DFT results

DFT (PBEsol) run on CuSi2P3 (Imm2, No. 44), under 6 GPa pressure finished: calculated band gap = 0.00 eV
HISS run on CoGeSi (P21/m, No. 11) finished: calculated band gap = 0.00 eV
r2SCAN50 run on Li3Au3H4F2 (Cm, No. 8) finished: calculated band gap = 4.36 eV
HSE06 hybrid DFT run on Pb3SnS4 (R-3m, No. 166), constrained to the Pb3SnSe4 lattice finished: calculated band gap = 0.93 eV
DFT-LDA run on Sn6S5Se (P-3m1, No. 164) finished: calculated band gap = 0.00 eV
HSE06 hybrid DFT run on RbCdIrH6 (F-43m, No. 216) finished: calculated band gap = 3.97 eV
HISS run on Zr3Sc3Ru2Pt4 (I4/mmm, No. 139) finished: calculated band gap = 0.00 eV
r2SCAN meta-GGA run on InGa2P2As (Cm, No. 8), constrained to the InGa2P2Sb lattice finished: calculated band gap = 0.76 eV
HSE06 hybrid DFT run on Mg2RuZn (Imm2, No. 44) finished: calculated band gap = 0.00 eV
HSE06 hybrid DFT run on ordered Hg0.5Zn0.5S0.5Se0.5 (P3m1, No. 156), +3% (0001) biaxial strain finished: calculated band gap = 0.87 eV
PBEsol+DMFT run on Pd2Ni (I4/mmm), +2% uniaxial strain along [001] finished: calculated band gap = 0.00 eV
HSE06 hybrid DFT run on WNi2 (Immm, No. 71), constrained to the WPt2 lattice finished: calculated band gap = 0.00 eV
r2SCAN meta-GGA run on Ruddlesden-Popper dibarium stannate, uniaxial ε_[100] = +4.5%, ε⊥ = 0 finished: calculated band gap = 3.10 eV
HSE06+D3 run on PtN2O2 (R-3m), at 1 GPa finished: calculated band gap = 3.38 eV
evGW0@r2SCAN run on ordered Zn0.5Cd0.5Ga2O4 (C2/m, No. 12), shear strain of +2.4% between the [001] and [010] directions finished: calculated band gap = 2.96 eV
HISS run on Mg3Hf4Zr2 (P-1, No. 2), under 1 GPa pressure finished: calculated band gap = 0.00 eV
HSE06 hybrid DFT run on MgY2GeO6 (R-3) finished: calculated band gap = 6.75 eV
HSE06 hybrid DFT run on Sn5C3 (R3m, No. 160) finished: calculated band gap = 0.00 eV
HISS run on VTe2 (vanadium(IV) telluride) (P-3m1, No. 164) finished: calculated band gap = 0.00 eV
HSE06 hybrid DFT run on Ba2CdO3 (P-3m1, No. 164) finished: calculated band gap = 3.18 eV
HSE06 hybrid DFT run on ScZrRhCu (F-43m, No. 216), under 6 GPa pressure finished: calculated band gap = 0.00 eV
HSE06 hybrid DFT run on BN (boron nitride) (P-6m2, No. 187), +1% [0001] uniaxial strain finished: calculated band gap = 5.68 eV; vs experimental value: unstrained BN (P-6m2): optical gap = 6.04 eV (deep-UV cryogenic micro-photoluminescence of the exciton)
HSEsol run on In6NP2As3 (P3m1) finished: calculated band gap = 0.00 eV
DD-RSH-CAM run on In2Al3GaAs4P2 (Cm, No. 8), under 2 GPa pressure finished: calculated band gap = 1.56 eV
PBEsol+DMFT run on TiTaZnC (R3m) finished: calculated band gap = 0.00 eV
r2SCAN+SOC run on ScGa4AlP6 (P3m1, No. 156) finished: calculated band gap = 1.28 eV
HSE06 hybrid DFT run on ordered Sn3.5Si2.5C (R3m, No. 160) finished: calculated band gap = 0.00 eV
HISS+SOC run on TaNi6Sn (P4/mmm, No. 123) finished: calculated band gap = 0.00 eV
MS-B86bl run on Sc2SiSe (P4/mmm, No. 123) finished: calculated band gap = 0.00 eV
DFT-LDA run on NaO4Cl (I-42m) finished: calculated band gap = 5.58 eV
HSE06 hybrid DFT run on ordered Sn0.25Si0.75O2 (Immm, No. 71), constrained to the SnGe3O8 lattice finished: calculated band gap = 3.91 eV
GW (G0W0 from PBEsol) run on hexagonal digallium trisulfide, -2% (0001) biaxial strain finished: calculated band gap = 3.06 eV; vs experimental value: unstrained Ga2S3 (α): optical gap = 3.42 eV (77 K)